Calculated properties

compound & space group & lab value & functional & formation enthalpy [eV per atom] \\
\hline
NiSc2O5 & C2/m & - & r2SCAN+U & -2.50 \\
Hf₃W₂Tc₄Zn & P4mm, tetragonal & - & r2SCAN meta-GGA & -0.33 \\
CsZr₃F₁₃ & R3̄m, rhombohedral & - & r2SCAN+rVV10 & -3.96 \\
Y₂Cu₂O₅ & Pmmn, orthorhombic & Y2Cu2O5 (Pna21): formation enthalpy = -2210 kJ/mol (powder, 298.15 K) & r2SCAN+U & -2.51 \\
LaVO3 & Pnma & - & r2SCAN+U & -3.27 \\
Fe₄C & Cmmm, orthorhombic & - & r2SCAN meta-GGA & 0.14 \\
InZr3N5 & Cmcm & - & r2SCAN+rVV10 & -1.41 \\
Sn2GeSi & R3m & - & r2SCAN meta-GGA & 0.08 \\
Zr2RuO6 & P21/c & - & r2SCAN meta-GGA & -2.78 \\
beryllium orthosilicate & I4̄2d, tetragonal & Be2SiO4 (R-3): formation enthalpy = -2149.3 kJ/mol, or -3.1823 eV/atom (298.15 K) & r2SCAN meta-GGA & -2.94 \\
Mg₃Zn₂O₅ & Immm, orthorhombic & - & r2SCAN meta-GGA & -2.40 \\
CsFeO₂ & Cmce, orthorhombic & - & r2SCAN+U & -1.76 \\
germanium disulphide & P3̄m1, trigonal & GeS2 (phase not stated): formation enthalpy = -125.4 kJ/mol, or -0.4332 eV/atom (298 K) & r2SCAN meta-GGA & -0.26 \\
Bi2CuInO6 & P-1 & - & r2SCAN+rVV10 & -1.27 \\
CsS & Cm & - & r2SCAN meta-GGA & -1.07 \\
SrScO & P2/c, monoclinic & - & r2SCAN meta-GGA & -2.10 \\
C2NF3 & Pnma & - & HSE06+D3 & -0.90 \\
W₃IrC₂ & P6̄m2, hexagonal & - & r2SCAN meta-GGA & -0.17 \\
MgMn₈V₃W₄O₂₄ & R3, rhombohedral & - & r2SCAN+U & -2.21 \\
HfMnNiZn2Ge4 & Amm2 & - & r2SCAN meta-GGA & -0.26 \\
Ba₃SiSe₅ & I4/mcm, tetragonal & - & r2SCAN meta-GGA & -1.83 \\
ZrIrBi & F4̄3m, cubic & - & r2SCAN meta-GGA & -0.79 \\
SrZrSi & P2₁/m, monoclinic & - & r2SCAN meta-GGA & -0.59 \\
WNF & P21/c & - & r2SCAN meta-GGA & -1.31 \\
LuMoGe & I4/mmm & - & r2SCAN meta-GGA & -0.54 \\
MoGa₂Si & P1, triclinic & - & r2SCAN meta-GGA & -0.13 \\
YScV2Ge2 & P4/nmm & - & r2SCAN meta-GGA & -0.69 \\
Cu5Ti5Ta4NbO25 & P21 & - & r2SCAN meta-GGA & -2.63 \\
Cu₄IrO₄ & I4/m, tetragonal & - & r2SCAN meta-GGA & -0.41 \\
Ag₂Zn₃SiAs₄ & I4̄2m, tetragonal & - & r2SCAN+rVV10 & 0.03 \\
SrPtAl & P6̄m2, hexagonal & - & r2SCAN meta-GGA & -0.87 \\
Sr3AuPO2 & P3m1 & - & r2SCAN meta-GGA & -2.07 \\